DFT results

Calculations on rhombohedral BaSrAsI in R3m ((11-20) in-plane biaxial strain of -1.6%) with r²SCAN yield a V/N of 38 Å³ per atom. Calculations on tetragonal HfTaAu in P4/nmm with MACE-MPA-0 (machine-learned potential) yield a V/N of 19 Å³ per atom. With GGA-PBEsol, we obtain for trigonal K4Se3S in P3m1 a V/N of 32 Å³ per atom. Calculations on tetragonal Ti3Ta3C4N2 in P4mm with HISS yield a V/N of 10 Å³ per atom. With PET-OMAD-S (machine-learned potential), we obtain for antiperovskite Ca3NBi in Pm-3m (at 0.5 GPa) a V/N of 23 Å³ per atom. As measured, Ca3NBi (Pm-3m) at ambient pressure has a volume of 23.36 Å³/atom (diffraction). Calculations on cubic Au4In7Sn in P-43m with GGA-PBEsol yield a V/N of 23 Å³ per atom. With PET-MAD-S 1.6 (machine-learned potential), we obtain for monoclinic Ba2LaZrO6 in C2/m a V/N of 17 Å³ per atom. Calculations on MgBeGe2P4 in I-4 with GGA-PBEsol yield a V/N of 20 Å³ per atom.